A sheet of hafnium zirconium tin sulfide (HfZr2SnS8) (#8) (2-layer) was studied in r²SCAN+rVV10, where its calculated smallest valence-to-conduction band gap at the same k-point equals 1.564 eV.
A Ga dopant on a Ge site in Ge1 O4 Si1 (#82) (on 1 of 5 sublattice sites) was studied in BLYP+D3(BJ), where its total spin magnetic moment of the cell equals 1 μ_B and its max. atomic spin moment ms equals 0.173 μ_B.
Within GGA-PBE, a neutral O vacancy (site 4 of 6) in gallium aluminum oxide (Ga3AlO6) (#8) (supercell size: 30 atoms, reference: pure elements) is found to have a ΔEf of 5.66 eV.
A Ga dopant on a Ge site in GeSb2Te4 (GST124) (#166) (on 1 of 4 sublattice sites) was studied in DFT-LDA, where its density of states N(E) averaged over approximately EF ± 0.4 eV equals 0.465 states/eV per atom.
The (10-10) surface of RbMnBr3 (rubidium manganese bromide) (#194) (13.2 Å thin film) was studied in GGA-PBE, where its surface energy equals 0.07 J/m^2.
Ta3Ga2 (P4/mbm) was studied in GGA-PBEsol, where its volume equals 16.4 A^3/atom.
Within r²SCAN, a Bi dopant on a S site (site 1 of 5) in cadmium mercury sulfide (Cd3Hg2S5) (#160) (with 20% bismuth) is found to have a lattice parameter along the a axis of 4.181 Å, a lattice constant c of 54.51 Å, a doped-site bond distance d_avg, averaged over the 4 nearest neighbours of 2.908 Å and an atomic volume change ΔΩ/Ω0 of 7.258 %.
Within GGA-PBEsol, Li1 Na1 Nb1 O6 Ta1 (#146) (remark: doubtful) is found to have an average electron effective mass of 1.06 m₀.
Within r²SCAN, a neutral Si vacancy (site 2 of 2) in C2 Si1 Zr1 (#156) (supercell size: 32 atoms, reference: pure elements) is found to have a ΔEf of 5.73 eV.
Within HSE06@PBE, a sheet of Ga1 In1 Se1 Te1 (#8) (3-layer) (remark: doubtful) is found to have an electron affinity (EA) of 4.51 eV.
In experiments on BaMnO3 (P63/mmc), the ordered moment is 1.31 μB (for Mn, 1.7 K, neutron powder diffraction). 2H-barium manganite (#194) was studied in GGA-PBEsol (remark: not the ground state), where its max. atomic spin moment ms equals 2.686 μ_B.
Hg2 S1 Te2 Zn1 (#8) was studied in PET-MAD-S 1.6 (machine-learned potential), where its isotropic aggregate VS equals 1.554 km/s and its Debye temperature (elastic) equals 167.8 K.